Computed values

1. Ge5C2F2 (No. 11): r²SCAN+rVV10 atomic volume 18.4 Å^3/atom
2. BaMnF6 (10-10) (No. 166): r²SCAN+U surface energy 0.36 J/m^2
3. TaMoN (No. 129): r²SCAN shear elastic modulus 183 GPa, modulus of elasticity 462 GPa
4. TaNb4Fe4P4 (No. 87): r²SCAN net magnetic moment μ 0.00 μB per atom
5. MnZrSe3 (No. 129): r²SCAN+rVV10 crystal density 5.46 g/cm3, decomposition energy (negative if stable) 247 meV/atom, cohesion energy 4.58 eV atom⁻¹, DOS at E_F 0.41 per eV per atom
6. Zr2CuGe2 (No. 12): HSE06 computed E_g 0.00 eV
7. GeWO5 (No. 14): r²SCAN+rVV10 crystal density 7.72 g/cm3, decomposition energy (negative if stable) 59 meV/atom, cohesion energy 5.90 eV atom⁻¹
8. Sc2NiCu (001) (No. 123), without spin polarization: r²SCAN surface energy 1.63 J/m^2
9. Al(NO3)2F (R-3): r²SCAN+rVV10 computed E_g 3.97 eV
10. MnIr2Al4 (No. 166): r²SCAN site magnetic moment (max.) 3.51 μ_B, spontaneous magnetization 0.37 T, Fermi-level spin polarization magnitude 29 %, ferromagnetic stabilization energy relative to the lowest competing magnetic order 10 meV per magnetic atom
11. rhombohedral BiFeO3 (No. 161): G0W0@r²SCAN minimum direct quasiparticle gap within a single spin channel (G_0W_0, r²SCAN starting point) 2.91 eV, CBM spin splitting (G0W0, r²SCAN starting point) 0.00 eV, fundamental gap from single-shot GW on top of r²SCAN 2.85 eV, VBM spin splitting from G0W0 with an r2SCAN starting point 0.00 eV
12. Mn5O8 (C2/m): r²SCAN+U atomic volume 10.5 Å^3/atom [experimental value: volume = 10.42 Å³/atom (diffraction)]
13. ZrSn2O4 (No. 12): HSE06 computed smallest direct band-gap energy E_g,dir 2.52 eV, computed E_gap with SO coupling 2.17 eV
14. BaSrHfTiO6 (No. 216): HSEsol net magnetic moment μ 0.00 μB per atom
15. Sc2WCoOs4B2 (P2/m): r²SCAN E_f -0.44 eV atom⁻¹
16. CuP2 (No. 14): r²SCAN+rVV10 net magnetic moment μ 0.00 μB per atom